DFT results

[GGA-PBEsol] (010) ordered CdS0.5Se0.5 surface (Pmc2_1), 7.3 Å thick layer: surface energy per unit area = 0.3 J m⁻²
[r2SCAN+D3(BJ)] TiSn2S6 (C2/m), sheet, 2 layers: effective mass of electrons = 1.04 m_e
[SevenNet-l3i5 (machine-learned potential)] rutile rhodium dioxide: E_form = -0.8 eV per atom [experiment: formation enthalpy = -244.9 kJ/mol (powder, 298.15 K, solid-state EMF cell)]
[rev-vdW-DF2] GeSb2Se2Te2 (R3m): harmonic average of the effective mass of holes over crystal directions = 0.224 m_e
[PBEsol+D3(BJ)] ordered Sn0.5Ge0.5Se2 (C2/m), 2D slab, thickness 1 layer: conduction band minimum below the vacuum level = 5.4 eV
[PET-OMat-S (machine-learned potential)] AgCuBr2 (P3m1) (remark: without LO-TO splitting): highest-frequency Γ mode without LO–TO splitting = 156 1/cm
[MACE-MPA-0 (machine-learned potential)] (110) TiTaNbC3 surface (I4mm), 8.9 Å thick layer: surface energy per unit area = 1.9 J m⁻²
[HSE06@PBE] ZrSnS4 (Pc): calculated largest energy gap near the Fermi level = 1.144 eV, calculated energy gap between occupied and unoccupied states = 1.144 eV
[rSCAN] (110) ZrNbCN surface (P4/mmm), 6.9 Å thick layer: density of states N(E) averaged over approximately EF ± 0.2 eV = 0.388 states/eV per atom
[GGA-PBE] ordered Na3OBr0.25Cl0.25I0.5 (I4/mmm): V/N = 20 Å3/atom
[revPBE] (0001) hcp copper surface (P6_3/mmc), 6.2 Å thick layer: surface energy per unit area = 1.2 J m⁻² [experiment: Cu (fcc, Fm-3m): mean surface energy = 1.7 J/m²]
[optB86b-vdW] AlBAs2 (R3m), silicon replacing arsenic (next to 1 B), 1 in every 14 substituted (remark: doubtful: it includes the strain energy of another functional's geometry): substitution energy = 1.2 eV
[PET-OMat-S (machine-learned potential)] ordered Si0.5Ge0.25Sn0.25 (R3m), aluminum replacing silicon (next to 1 Ge and 3 Sn), 1 in every 14 substituted: substitution energy = 0.3 eV
[PET-OMat-S (machine-learned potential)] TiNi3Al2 (P-3m1): isotropic shear modulus μ (Hill approximation) = 58.79 GPa, Young's modulus E in the Hill approximation = 157.0 GPa, elastic constant C11 = 262.6 GPa, elastic constant C12 = 121.5 GPa, elastic constant C13 = 95.06 GPa, elastic constant C33 = 283.6 GPa
[PBEsol+D3(BJ)] (100) In2AlSb3 surface (I-4m2), 6.9 Å thick layer: surface energy per unit area = 0.8 J m⁻²
[PET-MAD-S 1.6 (machine-learned potential)] lithium aluminium hydride (LiAlH4) (P-43m), (110) surface plane, 14.2 Å thick layer: surface energy per unit area = 0.2 J m⁻²
[optB88-vdW] α-stannous oxide (P4/nmm), 2D slab, 3-layer: conduction band minimum below the vacuum level = 3.5 eV [experiment: SnO (P4/nmm): electron affinity = 3.8 eV (printed film about 4 nm thick, UPS)]
[GGA-PBE] MoRu (P-6m2), neutral molybdenum on the ruthenium site, cell size N_atoms = 36: density of states N(E) averaged over approximately EF ± 0.4 eV = 0.993 states/eV per atom
[GGA-PBE] ordered SnGe0.5Si1.5N4 (Pm), neutral silicon vacancy (site 2 of 3), cell size N_atoms = 28: mean outward displacement of first-shell atoms from the defect site = 0.095 Å, maximum host-atom displacement Δr_max = 0.284 Å
[GGA-PBEsol] cesium fluorosilicate (Cs2SiF6) (Fm-3m), antimony replacing silicon, 1 in every 4 substituted: total spin moment per cell = 1 Bohr magnetons, highest spin moment of any atom = 0.156 Bohr magnetons
[GGA-PBEsol] GeHf2N4 (Pm) (remark: doubtful): E_form = -1.0 eV per atom
[optB88-vdW] KIn2Ga2 (I4/mmm), aluminum replacing gallium, 10% Al-doped: density of states N(E) averaged over approximately EF ± 0.4 eV = 0.313 states/eV per atom
[DFT-LDA] titanium monosilicide (TiSi) (Cmmm), (100) surface plane, 7.2 Å thick layer (remark: doubtful: it includes the strain energy of another functional's geometry): surface energy per unit area = 1.9 J m⁻²
[DFT-LDA] ScCdInO4 (R3m), lead replacing indium, 1 in every 4 substituted: unit-cell parameter a = 3.440 Å, cell parameter along the c axis = 27.57 Å, ⟨dNN⟩ (dopant site, 6-fold coordination) = 2.317 Å, relative variation of the volume per atom = 1.950 %